Computed values

yttrium oxytelluride (Y₂O₂Te) (#139) | MN15-L | calculated lowest direct band-gap energy E_dir: 2.618 eV
trigonal selenium, at p = 6 GPa | HSE06+D3(BJ) | calculated lowest direct band-gap energy E_dir: 0.836 eV [experiment: Se (P3221) at ambient pressure: smallest direct gap 1.95 eV (at an unstated temperature)]
GaZnCuSe₃ (#8) | HISS+SOC | calculated lowest direct band-gap energy E_dir: 1.601 eV
CuScS2 (I-42d) | HSE06 | calculated lowest direct band-gap energy E_dir: 2.532 eV [experiment: CuScS2 (P3m1): smallest direct gap 2.3 eV (optical absorption)]
Al₃Ga₂P₃As₂ (#160) | HSEsol | calculated lowest direct band-gap energy E_dir: 2.158 eV
sodium metaaluminate (NaAlO₂) (#194) | PBE0 | calculated lowest direct band-gap energy E_dir: 3.925 eV
Li3AsSe4 (P-43m) | r²SCAN | calculated lowest direct band-gap energy E_dir: 0.510 eV
HfZr2SiC4 (P3m1), -1.5% biaxial strain in the (11-20) plane | DD-r2SCANH | calculated lowest direct band-gap energy E_dir: 1.598 eV